Computed values

At the RPBE ΔSCF on r2SCAN+rVV10 geometries level, a surface Mo atom (bonded to O and 10 Mo, and to Mo of the adsorbate; 1.0 Å below the adsorbate-free surface's top heavy atom; one of 2 alike) beside reacted Mo(C6H6)2 (split into C6H6Mo (on Mo and O) and C6H6 (with no bond to the surface)) on Mo(110)-(2×1)-O (θ = 1/2, 3-fold hollow sites) (coverage 0.89 per nm²) (remark: its lab check passed, but had no case like this; other products may be lower) shows a Mo 3d5/2 binding energy (referenced to the Fermi level, calibrated to one measured line) of 228.02 eV and a Mo 3d5/2 binding energy shift relative to the substrate peak of 0.13 eV.
At the PBEsol ΔSCF on r2SCAN+rVV10 geometries level, a C atom (bonded to 3 H and Si; one of 9 alike) of gaseous tris(trimethylsilyl)antimony (Sb(SiMe3)3) (isolated molecule) (remark: its lab check passed, but lacked some of these elements) shows a C 1s core ionization energy (vacuum-level reference, calibrated using one measured peak) of 289.59 eV and a XPS chemical shift of C 1s vs. C bonded to 4 H in CH$_{4}$(g) of -1.25 eV.
According to PBE0-D3(BJ)//ωB97X-D3(BJ), the entrance-channel complex of the gas-phase InCl$_{3}$ + CH$_{3}$ → InCl$_{2}$ + CH$_{3}$Cl abstraction (doublet) (remark: not checked against measurements) has a relative enthalpy at 298 K (vs. separated reactants) of -43.1 kJ/mol.
At the r2SCAN+rVV10 level, a free-standing (0001) film of 6 cation layers cut from layered hexagonal (P63/mmc) GaN (indexed on a 3.3 × 3.3 × 4.7 Å cell, bare) (remark: not checked against measurements; the k-mesh can miss a band edge) shows an average ionization potential of the two surfaces of 5.33 eV, a χ (mean of both faces) of 3.25 eV and a calculated band gap E$_{g}$ (counting any surface states) of 2.09 eV.
At the ωB97M-V//PBE0-D3(BJ) in PySCF level, the gas-phase reaction Al(EtCp)(CH3)2 → Al(cyclo[C(CH2)CHCHCHCH])(CH3)2 + CH3 (remark: not checked against measurements) shows a ΔH_298K of reaction of 319.3 kJ/mol.
At the transition-state theory with Eckart tunneling on ωB97M-V//ωB97X-D3(BJ) level, the gas-phase reaction CH3C(O)OH + SiCl(OSiH3)3 → HCl + Si(OSiH3)3(OC(O)(CH3)) (second reactant: a molecular model of a chloride; surface modeled: silica) (remark: not checked against measurements) shows a log₁₀ reaction probability per collision (100 °C, high-pressure limit) of -17.0, a log₁₀ reaction probability per collision (200 °C, high-pressure limit) of -14.9, a log₁₀ reaction probability per collision (300 °C, high-pressure limit) of -13.6 and a log₁₀ reaction probability per collision (400 °C, high-pressure limit) of -12.6.
According to r2SCAN ΔSCF on r2SCAN+rVV10 geometries, a C atom (in C4H11NSi; bonded to 2 H, N and C; one of 2 alike) of the adsorbed product of the step O-SiH2(NEt2)* + H → O-SiH(NEt2)* + H2 (earlier: SiH2(NEt2)2 binds at O-H and loses NEt2 as HNEt2) on α-cristobalite SiO2(101) with 4.9 single silanols per nm² (coverage 0.61 per nm²) (remark: its lab check passed, but had no case like this; the product may have lower forms) has an E$_{B}$(C 1s) (adsorbate-free surface E$_{vac}$ = 0, calibrated to one experimental line) of 291.18 eV.
At the ωB97M-V//ωB97X-D3(BJ) level, the gas-phase dissociative electron attachment e⁻ + AsH2(SMe) → AsH(SMe) + H⁻ (remark: not checked against measurements) shows a thermodynamic energy threshold E$_{thr}$ at 0 K of 2.07 eV.
At the HSE06-D3(BJ)//r2SCAN+rVV10 level, the reaction HfBr2* + F* + HBr(g) → HfBr3* + HF(g) at a top Hf atom (originally bonded to 6 F) on amorphous HfF4 (1.39 nm² cell) (remark: not checked against measurements; a state may be metastable; one site of one small amorphous model) shows an energy change on ligand uptake of 0.29 eV.
At the PBEsol + Boltzmann transport with a constant relaxation time level, Hf$_{3}$Al$_{3}$C$_{5}$ (#194) (r2SCAN structure) (remark: the same calculation in r2SCAN missed its lab check on Hall coefficients for a constant mean free path; so anisotropic that a polycrystal's value can lie far from the mean; numerically unsure, as it hardly conducts in one direction) shows an ordinary low-field Hall coefficient R$_{H}$ for B ∥ a at 295 K (negative for electrons) of -6.25 ×10⁻¹⁰ m³/C, an ordinary part of the weak-field Hall coefficient at 295 K for H//c (R$_{H}$ < 0 if electron-like) of -5.14 ×10⁻¹⁰ m³/C and an orientationally averaged weak-field ordinary Hall coefficient at 295 K of -5.88 ×10⁻¹⁰ m³/C.
At the r2SCAN ΔSCF on r2SCAN+rVV10 geometries level, an N atom (in C8H25N4Sn; bonded to 2 C and Sn; one of 2 alike) of reacted Sn(NMe2)4 (turned into C8H25N4Sn (with H from the slab, on Ga and O)) on amorphous InGaZnO$_{4}$ with 6.9 OH groups/nm² (coverage 0.86 per nm²) (remark: not checked against measurements; one small patch, and a learned potential made the glass; the surface is metastable, as it has a lower form; other products may be lower) shows a ΔE$_{B}$(N 1s) vs. gas-phase Sn[N(CH3)2]4 (N bonded to 2 C and Sn) of -0.09 eV, an initial-state component of the N 1s chemical shift with respect to N with one Sn and 2 C neighbours in tetrakis(dimethylamido)tin(IV) vapour of 0.68 eV and a final-state (screening) part of the N 1s shift (relative to N bonded to 2 C and Sn in gaseous Sn(NMe2)4) of -0.77 eV.
According to r2SCAN+rVV10, polar orthorhombic (Pca21) ZrO2 with Sc on 6.25% of the cation sites and compensating vacancies on 1.56% of the O sites ((111) film at +3% biaxial strain, one quasi-random Zr30Sc2O63 cell, uniform polarization reversal with oxygen crossing the cation planes, through Pbcm) (remark: the polar phase is strongly distorted) has a mean anion shift relative to the cation sublattice of 0.834 Å and a mean effective charge of an anion over its switching displacement of -2.01 e.
According to DD-r2SCAN, C substituting for N (CN) in zinc-blende boron nitride (in its lowest form at each charge) (remark: not checked against measurements) has a relaxation volume in charge state 0 of 2.3 Å^3, a slope of the defect formation energy versus biaxial strain in the (001) plane (tensile positive) for charge state 0 of -91 meV/%, a dE_f/dε for uniaxial stress ∥ [110] (ε > 0 in tension, q = 0, min. over orientations) of -57 meV/% and a strain derivative of the defect formation energy for uniaxial stress along [110] (tensile strain positive), charge state 0, maximum over defect orientations of -35 meV/%.
According to PBE0-D3(BJ)//ωB97X-D3(BJ), YFCl$_{2}$ → YFCl + Cl (gas phase) (remark: not checked against measurements) has a D_0 of 5.22 eV.
At the transition-state theory on r2SCAN+rVV10 level, butanoic acid adsorbed on clean (111) surface of copper (0.88 nm² cell) shows an E$_{a}$(molecular desorption, 250 °C) in the Arrhenius rate law of 0.74 eV, a log10 of the attempt frequency for molecular desorption in s⁻¹ at 250 °C of 16.8, a common logarithm of k$_{des}$ in s⁻¹ for the molecularly adsorbed species leaving intact at 150 °C of 7.9, a common logarithm of k$_{des}$ in s⁻¹ for the molecularly adsorbed species leaving intact at 250 °C of 9.7, a common logarithm of k$_{des}$ in s⁻¹ for the molecularly adsorbed species leaving intact at 350 °C of 10.8 and a common logarithm of k$_{des}$ in s⁻¹ for the molecularly adsorbed species leaving intact at 450 °C of 11.6.
According to rev-vdW-DF2, adsorbed RuO$_{4}$ on Ru(10-15) with preadsorbed O at 8.9 atoms/nm² (1.35 nm² cell) (remark: this method missed its lab check on clean surfaces; the layer rearranges into a higher form than its reference, and a lower one may exist; the search may have missed a lower arrangement of the layer) has a ΔE$_{ads}$ (negative for stable adsorption) of -3.74 eV.
According to optB88-vdW//rev-vdW-DF2, the dissociation of adsorbed CCHCH$_{2}$CCCH$_{2}$CHC into adsorbed CCHCH$_{2}$CCCHCHC and H on Ir(211) (remark: not checked against measurements) has a reaction energy with each species adsorbed separately of -0.62 eV.
At the DFT (r2SCAN) level, an O atom (bonded to 3 In and 1 Zn; 2.91 Å from the defect) at an O vacancy (charge 0; the missing O was bonded to 4 In; nearest metals In at 1.9 Å, In at 2.0 Å, In at 2.6 Å, In at 2.6 Å and In at 3.6 Å) in amorphous 3:1:1 indium-gallium-zinc oxide (remark: such values missed their lab check; a learned potential made the glass) shows a C_Q(¹⁷O) of 1.31 MHz and an electric-field-gradient (EFG) asymmetry η of 0.81.
At the DFT (LDA) level, perovskite-type SrTiO$_{3}$ ((001) film clamped to the lattice of SrNbO3, space group Ima2, pseudocubic axes a ≤ b) (remark: not checked against measurements) shows a unit-cell edge length a of 3.976 Å, a b of 3.976 Å, a unit-cell edge length c of 3.766 Å, a cell volume divided by the number of formula units of 59.55 Å^3 and a mean metal–anion–metal bridging angle between octahedra of 166.3 degrees.
According to r2SCAN ΔSCF, a defect pair of F substituting for O and H at an interstitial site (F$_{O}$–H$_{i}$) in monoclinic hafnium oxide (charge -2, on the O site with 4 Hf at 2.14 to 2.25 Å, atom: F with 3 Hf at 2.09 to 2.33 Å and 6 O at 2.39 to 2.69 Å, part of the defect) (remark: such values missed their lab check, which had only other elements) has a F 1s core-level shift with respect to F_O in the +1 charge state of -2.08 eV, a F 1s initial-state CLS vs. F_O (q = +1) of -1.72 eV and a final-state contribution to the F 1s core-level shift relative to F on the O site in charge state +1 of -0.36 eV.
At the r2SCAN + one-dimensional multiphonon theory with HSE06 coupling level, P substituting for N (PN) in beta-silicon nitride (on the N site with 3 Si neighbours at a mean 1.74 Å, net spin 0 μB at charge 0 and 1 μB at charge -1) (remark: one charge is never the lowest (negative U); other routes probably dominate; such values missed their lab check badly, and real capture can be far faster) shows a direct nonradiative multiphonon hole capture cross section at room temperature, initial charge state -1 of 1.2e-23 cm².
At the rev-vdW-DF2 level, the dissociation of adsorbed SiH$_{3}$ into adsorbed SiH$_{2}$ and H on Ni/Si-terminated NiSi(010) (b < a < c setting) (remark: this method missed its lab check; a pose with a barely broken bond is lower) shows a reaction barrier measured from the adsorbed reactant of 0.41 eV.
At the DFT (r2SCAN) level, an extra Cu atom in amorphous Ta50C25N25 (relaxed from the largest voids, mean over sites) (remark: a learned potential made the glass) shows a Q$_{B}$(Cu) at the TS of the lowest-E$_{a}$ hop of 0.09 e, a V$_{Bader}$(Cu) at the lowest-barrier saddle point of 12.2 Å^3, a magnetic moment of Cu at the saddle point of the lowest-barrier hop of 0.0 Bohr magnetons and a first-neighbor distance of Cu at the saddle of the hop with the lowest activation energy of 1.93 Å.
According to DFT (r2SCAN), Li$_{2}$CuSn$_{2}$ (#141) has a lattice parameter along the a axis of 4.420 Å and a cell parameter along the c axis of 19.283 Å. In the lab, it shows a = 4.426, c = 19.409 Å (single crystal, single-crystal X-ray diffraction).
According to PBE0-D3(BJ)/SMD//B3LYP-D4 with 12 explicit outer waters, the aqueous equilibrium [Ag(CN)2]⁻ + CN⁻ ⇌ [Ag(CN)3]²⁻ (ligand, in any protonation state: cyanide) (remark: the same calculation in ωB97M-V/SMD missed its lab check; the method's mean absolute error on like measurements is 2.2 log units) has a base-10 logarithm of the binding constant K at 25 °C of 3.1.
At the HSE06-D3(BJ) on r2SCAN+rVV10 geometries level, a parallel bilayer of GaSe sliding from AbbA BccB to AbbA CaaC stacking (sites lettered from the bottom, anions in capitals) (remark: not checked against measurements) shows a shift in the vacuum electrostatic potential step, Δ(V$_{above}$ − V$_{below}$) of 31.3 mV and a half the magnitude of the change in 2D out-of-plane polarization on switching of 0.139 pC/m.
At the LAK + Boltzmann transport with a constant mean free path level, ZrBi (#63) (r2SCAN structure, axes a < b < c) (remark: not checked against measurements) shows a transverse Lorentz-force magnetoresistance Δρ/ρ (mean over three axes, B × MFP = 100 T nm) of 1.2 %, a transverse Lorentz-force magnetoresistance Δρ/ρ (mean over three axes, B × MFP = 1000 T nm) of 34 %, a longitudinal orbital magnetoresistance Δρ/ρ at Bℓ = 100 T nm, averaged over three axes of 0.40 % and a longitudinal orbital magnetoresistance Δρ/ρ at Bℓ = 1000 T nm, averaged over three axes of 8.3 %.
According to DD-PBE0 on HSE06 geometries, a defect pair of a C substitutional and a Zn substitutional (CSi–ZnSi) in silicon (charge -1, spin 1/2, about Cs symmetry, nucleus: Si with 4 Si at 2.36 to 2.38 Å, 2.37 Å from the atom with the most spin, mean of 2 alike) has a site spin magnetisation (Voronoi-cell integration) of 0.047 electrons.
At the r2SCAN+rVV10 level, an unsupported ultrathin film of alpha-phase Al$_{2}$O$_{3}$ (corundum, R-3c) consisting of 12 cation layers parallel to (10-10) (indexed on a 4.8 × 4.8 × 13.0 Å cell, with 6 HF taken up on each face per 62 Å² cell) (remark: not checked against measurements) shows a vertical distance from cation layer 1 to cation layer 2, counted from the surface and averaged over the upper and lower faces of 1.432 Å, a vertical distance from cation layer 2 to cation layer 3, counted from the surface and averaged over the upper and lower faces of 1.349 Å, a vertical distance from cation layer 3 to cation layer 4, counted from the surface and averaged over the upper and lower faces of 1.386 Å, a vertical distance from cation layer 4 to cation layer 5, counted from the surface and averaged over the upper and lower faces of 1.365 Å, a vertical distance from cation layer 5 to cation layer 6, counted from the surface and averaged over the upper and lower faces of 1.375 Å and a vertical distance from cation layer 6 to cation layer 7, counted from the surface and averaged over the upper and lower faces of 1.369 Å.
At the PBE0-D3(BJ) on r2SCAN+rVV10 geometries level, the reaction Si-Si + NH3 → Si-NH2 + H-Si of one molecule with one Si-Si bond in hydrogenated amorphous SiC with 42 atomic percent hydrogen (simulated as Si$_{40}$C$_{44}$H$_{60}$) (at one 2.21 Å bond picked as typical, with the attacked Si bonded to 1 H, 2 C and 1 Si, and the leaving Si to 3 C and 1 Si at angles of 88°, 100° and 115° to the bond) (remark: the same calculation in r2SCAN+rVV10 missed its lab check on reaction energies; the glass is a bond-switching model; other bonds change too; the attacked bond doesn't fully break) shows an overall reaction energy from the free gas molecule and guest-free glass to the product (negative if downhill) of 0.99 eV.
According to DD-PBE0, Cl on O's site in amorphous Ga-Zn oxide (Ga:Zn = 1:1) (at an O site originally bonded to Ga at 1.83 Å, Ga at 1.88 Å, Zn at 1.99 Å) (remark: a learned potential made the glass; not checked against measurements; one site in one model; includes a lasting rearrangement of the glass) has a (+/−) CTL below the CBM of 0.45 eV.
According to PBE0-D3(BJ)/SMD//B3LYP-D4, Si-O bond breaking by HF$_{2}$⁻ (aqueous, SiO_xN_y cluster model Si(NH$_{2}$)$_{3}$-OSiH$_{3}$) (3 further explicit waters, etchant at 1 mol/L, an alternative to the lowest path found, associative path) (remark: this method missed its lab check) has a maximum Gibbs energy rise from the reactants or any minimum to a later transition state at 25 °C of 87.1 kJ/mol.